Calculated properties

We ran MACE-MPA-0 (machine-learned potential) on O6 Pb1 Sn1 Sr1 Ti1 (R3m, No. 160) and found that its mean atomic volume is 13 Å^3/atom.
When Na1 S2 Sm1 (R-3m, No. 166) is calculated with DFT-LDA, the mean atomic volume is 22 Å^3/atom.
When Al1 As1 Ba2 (Amm2, No. 38) is calculated with DFT (PBE), the mean atomic volume is 34 Å^3/atom.
When Cd1 H2 I3 O1 Rb1 (Cc, No. 9) is calculated with MACE-MPA-0 (machine-learned potential), the mean atomic volume is 34 Å^3/atom.
When Au2 La1 Sn1 (Fm-3m, No. 225) is calculated with DFT (PBE), the mean atomic volume is 24 Å^3/atom.
We ran revPBE+D3(BJ) on Sn4TeS3Se4 (P3m1) (remark: doubtful: it relaxed to a cell whose proportions differ from the given one's by over 8%) and found that its mean atomic volume is 25 Å^3/atom.
We ran PET-OMAD-S (machine-learned potential) on C1 Hf1 N1 Zr1 (R3m, No. 160) and found that its mean atomic volume is 12 Å^3/atom.
We ran DFT (PBE) on Ge1 S4 Sc2 (I-4m2, No. 119) and found that its mean atomic volume is 21 Å^3/atom.
As measured, Hf1 Pd1 Si1 (Pnma) has a volume of 16.05 Å³/atom (diffraction). When Hf1 Pd1 Si1 (Pnma, No. 62) is calculated with PET-OMat-S (machine-learned potential), the mean atomic volume is 16 Å^3/atom.
Measurements on PbTe (Fm-3m) find a volume of 33.90 Å³/atom (diffraction). We ran DFT (PBE) on rock-salt PbTe (Fm-3m) and found that its mean atomic volume is 35 Å^3/atom.
When S3 Sr2 (I41md, No. 109) is calculated with DFT (PBEsol), the mean atomic volume is 24 Å^3/atom.
We ran PET-OMat-S (machine-learned potential) on cubic Heusler Mn3Ge (Fm-3m) and found that its mean atomic volume is 12 Å^3/atom.
When CsCl-type CsBr (Pm-3m) is calculated with DFT (PBEsol), the mean atomic volume is 38 Å^3/atom.
When La1 Si2 Ti1 (Pmn21, No. 31) is calculated with PET-OMat-S (machine-learned potential), the mean atomic volume is 20 Å^3/atom.
We ran DFT (PBEsol) on Ge1 Si3 Ta1 W3 (Pmm2, No. 25) and found that its mean atomic volume is 15 Å^3/atom.
When ordered HfTe0.5Se1.5 (P-3m1, No. 164) is calculated with PBE+D3(BJ), the mean atomic volume is 25 Å^3/atom.